First-principles data

Calculations on the tungsten vanadium nitride WV6N7 in R-3, rhombohedral with PET-OMat-S (machine-learned potential) yield a K_0 of 279 GPa. With r2SCAN, we obtain for Mo3CrN4 in P-3m1 (-1.6% uniaxial strain along [1-100]) a V/N of 9.4 A^3/atom. Experimentally, unstrained ZnGeAs2 (I-42d) has a highest zone-centre phonon of 276 cm⁻¹ (room-temperature micro-Raman). Calculations on chalcopyrite zinc germanium arsenide in I-42d, tetragonal (-3% [001] uniaxial strain, lateral dimensions fixed) with CHGNet 0.3.0 (machine-learned potential) (remark: without LO-TO splitting) yield a highest phonon wavenumber at q = 0 (without LO–TO splitting) of 169 cm^-1. With PBE, we obtain for ordered Ga0.75Al0.25P0.5As0.5 in Pm, monoclinic ((001) in-plane biaxial strain of +1.6%, no out-of-plane cell relaxation) an elastic strain energy of 5.631 meV per atom and an avg. in-plane stress (+ = tension) of 2.580 GPa. Calculations on GeSi2N4 in Pm, monoclinic (-3% [100] uniaxial strain) with GFN1-xTB (tight binding) yield a harmonic average of the effective mass of holes over crystal directions of 2.189 m_e, an elastic strain energy of 4.822 meV per atom and a uniaxial stress (tension positive) of -4.160 GPa. Calculations on TiGeC2 in P6_3mc, hexagonal ((0001) biaxial strain, ε = +1.6%) with LDA (remark: without LO-TO splitting) yield a highest phonon wavenumber at q = 0 (without LO–TO splitting) of 759 cm^-1. Calculations on BiRuO3 in R3c (+2% biaxial strain in the (11-20) plane, other dimensions held) with PBEsol yield a mean distance to the closest neighbouring atom of 2.118 Å, a shortest Bi–neighbor distance in the first coordination shell of 2.374 Å and a maximum distance from Bi to its first-shell neighbors of 2.450 Å. With r2SCAN, we obtain for Sr3GeSe4 in Pm-3m, cubic a conduction-band effective mass of 0.16 m_e. As measured, TiO2 (anatase, I41/amd) has an electron mass of 1 m_e (single crystal). With LDA, we obtain for titanium dioxide-II (remark: doubtful) a conduction-band effective mass of 1.88 m_e. Calculations on an isolated sheet of hafnium zirconium tantalum selenide Hf2ZrTaSe8 with PBEsol yield a unit-cell parameter a of 3.635 Å, a length of lattice vector b of 12.61 Å, a mean distance to the closest neighbouring atom of 2.621 Å, a separation of the outermost nuclei along the surface normal of 3.236 Å, a shortest Ta–neighbor distance in the first coordination shell of 2.588 Å and a maximum distance from Ta to its first-shell neighbors of 2.601 Å. With PBE, we obtain for the Au-Cu-Pb-Sn compound AuCuPb4Sn4 in C2, monoclinic ((001) biaxial strain, ε = +2%) a unit-cell parameter a of 6.964 Å, a length of lattice vector b of 12.16 Å, a c-axis length of 6.610 Å, a calculated density of 9.280 g/cm^3, a mean distance to the closest neighbouring atom of 2.874 Å and a shortest Sn–neighbor distance in the first coordination shell of 2.760 Å. Calculations on SrHgPBr in Pmm2, orthorhombic (+2% [001] uniaxial strain, lateral dimensions fixed) with PBE yield a wavenumber of the lowest-lying optical phonon at the Brillouin zone centre (negative if imaginary) of 32.85 cm^-1.